Crystal & Space group & Case & measured & Theory & Remark & Result \\
\hline
HfMoN2 & P-3m1, trigonal & +0.75% strain applied along the [1-100] axis & - & PET-OMAD-S (machine-learned potential) & - & E(ε) − E(0) 0.570 meV per atom; uniaxial stress (tension positive) 2.306 GPa \\
CrVSe4 & Imma & at 0.5 GPa & - & MACE-MPA-0 (machine-learned potential) & - & volume 21.0 Å³/atom \\
CaCdS2O8 & Amm2 & +2.4% uniaxial strain along [100], other dimensions held & - & HSE06@PBE & - & calculated band gap 5.27 eV \\
Nb2CSi & R-3m, rhombohedral & - & - & PBEsol & - & density of states N(E) averaged over approximately E_F ± 0.2 eV 0.674 states/eV per atom; Fermi-surface average of v_F 4.869 10⁵ m/s \\
CuSnF6 & R-3, rhombohedral & - & - & revPBE & - & density of states N(E) averaged over approximately E_F ± 0.2 eV 0.586 states/eV per atom; near-E_F spin polarization -100 %; maximum spin magnetic moment on a single atom 0.740 μB \\
CsCdF2I & Pmmm, orthorhombic & +1% biaxial strain parallel to (001), zero out-of-plane strain & - & PBE & - & orientationally averaged effective hole mass (harmonic average) 0.755 m_0; E(ε) − E(0) 0.993 meV per atom; average in-plane normal stress (+ tensile, − compressive) 0.740 GPa \\
In2BP3 & P3m1, trigonal & - & - & PET-OMAD-S (machine-learned potential) & - & compression modulus 75 GPa \\
ZrPtSe4 & P-3m1, trigonal & (0001) biaxial strain, ε = -0.8% & - & GFN1-xTB (tight binding) & doubtful: it relaxed to a cell whose proportions differ from the given one's by over 8% & calculated band gap 0.00 eV \\
Mg3AsH3 & Pm-3m, cubic & - & - & PBEsol & - & elastic stiffness constant C44 29.53 GPa \\
RuIrCo2 & C2/m, monoclinic & -1.6% strain applied along the [010] axis & - & PBEsol & - & density of states N(E) averaged over approximately E_F ± 0.2 eV 1.417 states/eV per atom; Fermi-surface average of v_F 3.352 10⁵ m/s; near-E_F spin polarization -7.54 %; maximum spin magnetic moment on a single atom 1.227 μB \\
BaTe & Fm-3m, cubic & lattice parameters set to SrTe values & - & PBEsol0 & - & calculated minimum direct band gap 2.854 eV \\
IrV2NbO8 & C2/m, monoclinic & - & - & SCAN & - & magnetization M 0.17 Bohr magnetons per atom \\
Bi3SbTe6 & Cm & +1% biaxial strain in the (100) plane & - & PBE+D3(BJ) & - & E(ε) − E(0) 1.309 meV per atom; average in-plane normal stress (+ tensile, − compressive) 0.630 GPa \\
TiMo3CN3 & P3m1, trigonal & - & - & PBEsol & - & lowest zone-center optical phonon frequency (negative if imaginary) 139.2 cm-1 \\
ilmenite CdTiO3 & R-3 & -2% biaxial strain in the (0001) plane & unstrained CdTiO3 (R-3): volume = 11.85 Å³/atom (diffraction) & LDA & - & volume 11.2 Å³/atom \\
Nb2ZrMoO8 & Pmm2, orthorhombic & - & - & revTPSS & doubtful & density of states N(E) averaged over approximately E_F ± 0.4 eV 0.406 states/eV per atom; near-E_F spin polarization 63.25 % \\